Simulation summary

PET-MAD-S 1.6+D3(BJ) (machine-learned potential) gives ordered Sr₀.₂Ca₀.₈S (110) (C2/m, monoclinic) (11.4-Å-thick slab) a surface energy of 1.3 J/m².
LDA+U gives an As substitutional on Ti in geikielite (magnesium metatitanate) (1/8 substitution) a calculated widest gap near the Fermi level of 2.393 eV and a calculated gap between filled and empty levels of 0.182 eV. Measurements on undoped MgTiO3 (geikielite, R-3) find a band gap of 3.7 eV.
optPBE-vdW gives rock-salt tantalum monocarbide (Fm3̄m, cubic) a density of states within about 0.4 eV of the Fermi level of 0.317 states/eV per atom.
HSE06 hybrid DFT gives the (10-11) surface of Au3In3Sb (R-3) (13.2 Å film) (remark: doubtful: it includes the strain energy of another functional's geometry) a surface energy of 0.5 J/m².
HSE06 hybrid DFT gives Cu3 Sn1 (I4/mmm, tetragonal) (remark: doubtful: it includes the strain energy of another functional's geometry) a formation energy of 0.0 eV per atom. In experiments on Cu3 Sn1 (ε), the formation enthalpy is -0.081 eV/atom (298 K).
TPSS gives Si substituting for Sb (site 3 of 3) in Ga6PAs2Sb3 (P1) (1 in 6) (remark: doubtful: it includes the strain energy of another functional's geometry) a substitution energy of 0.5 eV.
DFT (PBEsol) gives Be8 O1 Se7 (P3m1, trigonal) a static dielectric constant of 9.
DFT (PBEsol) gives the (100) surface of PtAu (Cmmm) (8.3 Å film) a work function of 5.2 eV.
GAM gives a Li substitutional on Cu in delafossite LaCuO₂ (R3̄m, rhombohedral) (1/8 substitution) a calculated widest gap near the Fermi level of 2.693 eV and a calculated gap between filled and empty levels of 2.693 eV.
AM05 predicts that Mn3Au4 (I4/mmm) (remark: not the ground state) has a density of states within about 0.2 eV of the Fermi level of 0.606 states/eV per atom, a spin polarisation near the Fermi level of -43.28 % and a largest spin moment on one atom of 3.896 μB.
rev-vdW-DF2 gives Au1 Bi1 In1 (112̄0) (P6₃mc, hexagonal) (9.0-Å-thick slab) (remark: doubtful: it includes the strain energy of another functional's geometry) a surface energy of 0.5 J/m².
r2SCAN meta-GGA gives Ba2 Bi1 Nb1 O6 (010) (C2/m, monoclinic) (9.0-Å-thick slab) a calculated band gap of 1.0 eV. Measurements on Ba2 Bi1 Nb1 O6 (double perovskite, R-3) find a band gap of 2.8 eV (film, 300 K, UV-vis-NIR absorption).